Computed values

Calculations on p-type carriers in orthorhombic Li1 O3 Sb1 (#52) with HSE06 + spin-orbit coupling yield an absolute Seebeck coefficient S(T = 900 K) at doping level N = 1e+18 cm⁻³ of 777 μV/K, an absolute Seebeck coefficient S(T = 900 K) at doping level N = 1e+19 cm⁻³ of 579 μV/K, an absolute Seebeck coefficient S(T = 900 K) at doping level N = 1e+20 cm⁻³ of 381 μV/K and an absolute Seebeck coefficient S(T = 900 K) at doping level N = 1e+21 cm⁻³ of 190 μV/K.
With r²SCAN + spin-orbit coupling, we obtain for electrons in La2ZnPdO6 (P21/c) an absolute Seebeck coefficient S(T = 600 K) at doping level N = 1e+18 cm⁻³ of -718 μV/K, an absolute Seebeck coefficient S(T = 600 K) at doping level N = 1e+19 cm⁻³ of -519 μV/K, an absolute Seebeck coefficient S(T = 600 K) at doping level N = 1e+20 cm⁻³ of -323 μV/K and an absolute Seebeck coefficient S(T = 600 K) at doping level N = 1e+21 cm⁻³ of -141 μV/K.
With r²SCAN, we obtain for cubic Ge3 N4 (#220) a powder d_eff of 5.98 pm/V, a d_max for E(2ω) ∥ E(ω) of 8.17 pm/V, an index of refraction of 2.303 and a Miller's delta of 0.075 pm/V. When Ge3 N4 (Fd-3m) is measured, the refractive index is 2.4 (Brillouin scattering combined with laser ultrasonics).
Calculations on Cu2ZnGeTe2S2 (C2) with r²SCAN (remark: signs depend on the cell's orientation) yield a piezoelectric tensor component e14 of -0.07 C/m2, a piezoelectric tensor component e16 of 0.06 C/m2, a piezoelectric tensor component e21 of 0.08 C/m2, a piezoelectric tensor component e22 of 0.02 C/m2, a piezoelectric tensor component e23 of -0.01 C/m2 and a piezoelectric tensor component e25 of -0.10 C/m2.
Calculations on electron transport in orthorhombic GeSe with r²SCAN + spin-orbit coupling (remark: The undoped crystal's own electrons and holes change the coefficient by 10 μV/K or more up to 10¹⁸ per cm³ at 900 K, and the second set's often at heavier doping and lower temperature too. Those values hang on the gap, and on giving electrons and holes the same relaxation time. r2SCAN usually makes a gap too narrow. HSE06 gives these bands a gap of 1.34 eV) yield an absolute Seebeck coefficient S(T = 900 K) at doping level N = 1e+18 cm⁻³ of -639 μV/K, an absolute Seebeck coefficient S(T = 900 K) at doping level N = 1e+19 cm⁻³ of -474 μV/K, an absolute Seebeck coefficient S(T = 900 K) at doping level N = 1e+20 cm⁻³ of -285 μV/K and an absolute Seebeck coefficient S(T = 900 K) at doping level N = 1e+21 cm⁻³ of -121 μV/K.
With r²SCAN, we obtain for orthorhombic Mg1 Nb2 S4 (#58) a magnesium phonon band centre of 241 cm^-1, a niobium phonon band centre of 221 cm^-1 and a sulfur phonon band centre of 299 cm^-1.
With r²SCAN, we obtain for SrCaSn (Pnma) (at 300 K) an intragrain lattice thermal conductivity along a for a grain size of 100 nm of 1.4 W/m-K, a lattice thermal conductivity κ_L of an individual 100 nm crystallite along the b axis of 1.7 W/m-K and a c-axis κ_ph within one 100 nm crystallite of 1.5 W/m-K.
Calculations on tetragonal Fe3 Se4 V1 (#81) with r²SCAN yield a mean force-constant self-term for Fe of 129 N/m, a mean force-constant self-term for V of 240 N/m and a mean force-constant self-term for Se of 147 N/m.